AM05 predicts that AgIr4Zr in No. 216 has a near-Fermi-level density of states (DOS, window half-width ≈ 0.2 eV) of 1.106 states/eV per atom.

PBE gives B2 AlRu in No. 221 (+2.4% biaxial strain in the (001) plane, other dimensions held) a near-Fermi-level density of states (DOS, window half-width ≈ 0.2 eV) of 0.862 states/eV per atom, a mean Fermi speed of 5.191 10⁵ m/s, an E_strain of 21.12 meV per atom and a mean in-plane stress σ_∥ (positive = tensile) of 9.664 GPa.

PBE predicts that Ni3Mn3AsP2 in No. 174 (remark: not the ground state) has a near-Fermi-level density of states (DOS, window half-width ≈ 0.2 eV) of 0.675 states/eV per atom, an electron spin polarization in an energy window around E_F of -42.55 % and a largest on-site spin moment of 2.418 μB.

r²SCAN+rVV10 gives NbHf2TiC4 in No. 12 (+1.6% biaxial strain in the (100) plane) a near-Fermi-level density of states (DOS, window half-width ≈ 0.2 eV) of 0.218 states/eV per atom.

PBE predicts that Cu2AuAsSe3S in No. 8 has a near-Fermi-level density of states (DOS, window half-width ≈ 0.2 eV) of 0.541 states/eV per atom.

LDA predicts that CsCl-type CdSr has a near-Fermi-level density of states (DOS, window half-width ≈ 0.2 eV) of 0.723 states/eV per atom and a mean Fermi speed of 5.601 10⁵ m/s.

PBEsol gives VTaS5 in No. 107 (at 1 GPa) a near-Fermi-level density of states (DOS, window half-width ≈ 0.2 eV) of 0.558 states/eV per atom.

LDA predicts that NbWO4 in No. 65 (-1% uniaxial strain along [010]) has a near-Fermi-level density of states (DOS, window half-width ≈ 0.2 eV) of 0.464 states/eV per atom, an E_strain of 1.995 meV per atom and a uniaxial stress σ (positive in tension) of -5.789 GPa.

r2SCAN predicts that fluorite-type ScH2 in No. 225 has a near-Fermi-level density of states (DOS, window half-width ≈ 0.2 eV) of 0.224 states/eV per atom and a mean Fermi speed of 5.917 10⁵ m/s.

In the lab, Ni (Fm-3m) shows an ordered moment of 0.62 μB (for Ni, neutron scattering). LDA gives hcp Ni in No. 194 a near-Fermi-level density of states (DOS, window half-width ≈ 0.2 eV) of 1.985 states/eV per atom, a mean Fermi speed of 1.989 10⁵ m/s, an electron spin polarization in an energy window around E_F of -82.44 % and a largest on-site spin moment of 0.648 μB.

WC predicts that GaAs in No. 194 has a near-Fermi-level density of states (DOS, window half-width ≈ 0.2 eV) of 0.460 states/eV per atom and a mean Fermi speed of 8.106 10⁵ m/s.

LDA predicts that Ni3CoHf2Si4 in No. 21 (remark: doubtful: the smearing may have much effect on the result) has a near-Fermi-level density of states (DOS, window half-width ≈ 0.2 eV) of 0.691 states/eV per atom and a largest on-site spin moment of 0.000 μB.

PBEsol gives Pt2Ni2SiGe3 in Pm (+2% biaxial strain in the (001) plane, other dimensions held) a near-Fermi-level density of states (DOS, window half-width ≈ 0.2 eV) of 0.346 states/eV per atom, an E_strain of 12.74 meV per atom and a mean in-plane stress σ_∥ (positive = tensile) of 6.888 GPa.

PBEsol gives PdSi in P213 (on the lattice of CoSi) a near-Fermi-level density of states (DOS, window half-width ≈ 0.2 eV) of 0.307 states/eV per atom.

PBEsol predicts that WHfCN in No. 160 has a near-Fermi-level density of states (DOS, window half-width ≈ 0.2 eV) of 0.313 states/eV per atom and a mean Fermi speed of 6.425 10⁵ m/s.

PBE+D3(BJ) gives 2H-NbS2 (at 2 GPa) a near-Fermi-level density of states (DOS, window half-width ≈ 0.2 eV) of 0.853 states/eV per atom.

PBE predicts that RuCu3 in P4/mmm (+4.5% shear strain between [110] and [001]) has a near-Fermi-level density of states (DOS, window half-width ≈ 0.2 eV) of 0.801 states/eV per atom and a mean Fermi speed of 4.206 10⁵ m/s.

r2SCAN predicts that Na2TaNbS6 in P4/m (at 6 GPa) has a near-Fermi-level density of states (DOS, window half-width ≈ 0.2 eV) of 0.147 states/eV per atom.

optB88-vdW predicts that GeCSi6 in Cm (-3.6% biaxial strain in the (100) plane) has a near-Fermi-level density of states (DOS, window half-width ≈ 0.2 eV) of 0.109 states/eV per atom, an E_strain of 31.41 meV per atom and a mean in-plane stress σ_∥ (positive = tensile) of -7.646 GPa.

Experiment gives Co (Im-3m) an ordered moment of 1.7 μB (film, for Co). r2SCAN predicts that Co in No. 229 has a near-Fermi-level density of states (DOS, window half-width ≈ 0.2 eV) of 0.955 states/eV per atom, a mean Fermi speed of 4.921 10⁵ m/s, an electron spin polarization in an energy window around E_F of -71.85 % and a largest on-site spin moment of 1.966 μB.

PBE gives Hf2CN in P4/mmm (-1.6% biaxial strain in the (001) plane) a near-Fermi-level density of states (DOS, window half-width ≈ 0.2 eV) of 0.220 states/eV per atom, a mean Fermi speed of 8.998 10⁵ m/s and a mean in-plane stress σ_∥ (positive = tensile) of -10.96 GPa.

LDA+SOC predicts that ReZrS4 in No. 187 (+1% biaxial strain in the (0001) plane, other dimensions held) has a near-Fermi-level density of states (DOS, window half-width ≈ 0.2 eV) of 0.583 states/eV per atom.

MS2 gives HfN in No. 194 a near-Fermi-level density of states (DOS, window half-width ≈ 0.2 eV) of 0.252 states/eV per atom.

PBEsol predicts that BAlNSb in No. 25 (at 3 GPa) has a near-Fermi-level density of states (DOS, window half-width ≈ 0.2 eV) of 0.236 states/eV per atom and a mean Fermi speed of 7.397 10⁵ m/s.